DFT results

PBE gives w-BN [P6₃mc, No. 186] (+2.4% biaxial strain parallel to (0001)) a mean atomic volume of 6.2 Å^3/atom. Measurements on unstrained BN (F-43m) find a volume of 5.91 Å³/atom (diffraction).